DFT results

According to PET-MAD-S 1.6 (machine-learned potential), a (001)-oriented scheelite-type barium tungsten oxide surface (space group I4₁/a, no. 88) (6.5 Å film) has a surface energy of 0.45 J/m2.
At the PBEsol level, monoclinic Zn₂CdHg₃Te₆ (space group Cm, no. 8) shows a formation energy of -0.27 eV/atom.
At the PBEsol level, zinc-blende ZnSe shows a volume of 22.4 Å³/atom. As measured, it has a volume of 22.76 Å³/atom (diffraction).
At the PBE level, S substituting for As in InAlPAs (space group Pmm2) (12.5% S) shows a lattice constant a of 4.082 Å, a lattice constant b of 4.117 Å, a lattice constant c of 5.897 Å, a mean distance from the doped site to its 4 nearest neighbours of 2.567 Å and a change in volume per atom of -0.239 %.
According to PBEsol, the (110) surface of γ-CuBr (space group F-43m) (11.9 Å film) has an electron affinity of 4.05 eV.
At the PBEsol level, a (001) film of Co3Se4 (about 11 Å thick) shows a density of states within about 0.2 eV of the Fermi level of 0.908 states/eV per atom and a spin polarisation near the Fermi level of 0.47 %.
According to PBE, a (0001)-oriented C40 tantalum digermanide surface (9.0 Å film) (remark: doubtful: it includes the strain energy of another functional's geometry) has a surface energy of 1.71 J/m2.
At the LDA (VWN) level, hexagonal tantalum heminitride (space group P3̄1m, no. 162) shows a density of states within about 0.4 eV of the Fermi level of 0.365 states/eV per atom.